crystal  space group  functional  result  experiment
silver iron tin selenide Ag₂FeSnSe₄  Pmn2₁, no. 31  r²SCAN+rVV10  largest atomic moment 3.31 μB; magnetisation 0.00 T; lead of parallel spins over the best other order -12 meV per magnetic atom  -
Li2RuO4  Pc  r²SCAN  largest atomic moment 0.81 μB; magnetisation 0.00 T; lead of parallel spins over the best other order -5 meV per magnetic atom  -
scandium tungsten carbide ScWC₂  R-3m, no. 166  PBE  bulk modulus 258 GPa  -
sodium zinc fluoride NaZnF₃  Im-3, no. 204  r²SCAN  volume 11.9 Å³/atom  NaZnF3 (Pnma): volume 11.72 Å³/atom (293 K, diffraction)
aluminum chromium tungsten oxide AlCrWO₆  P4₂nm, no. 102  r²SCAN+U, at 300 K with vibrations  volume at 300 K with vibrations by r2SCAN+U 10.09 Å³ per atom  -
barium manganese chloride Ba₂MnCl₆  Fm-3m, no. 225  PBE  volume 26.4 Å³/atom  -
K2NiF4-type K₂MnF₄  -  r²SCAN  density 3.03 g/cm³; energy above competing phases 1 meV/atom; cohesive energy 4.19 eV/atom  density 3 g/cm³ (K2NiF4 type, pycnometry)
barium uranium oxide BaUO₃  Imma, no. 74  r²SCAN  volume 17.2 Å³/atom  -
thortveitite-type Cd₂As₂O₇  C2/m, no. 12  r²SCANh  net magnetic moment 0.00 μB/atom  -
PbBiO₂I  C2/m, no. 12  HSE06  calculated band gap 3.02 eV  PbBiO2I (alloy, I4/mmm): band gap 2.39 eV (optical absorption edge)
rubidium copper indium bromide Rb₂CuInBr₆  R-3, no. 148  r²SCAN+rVV10  net magnetic moment 0.00 μB/atom  -
CsBF4  P63mc  HSE06  calculated band gap 9.29 eV  -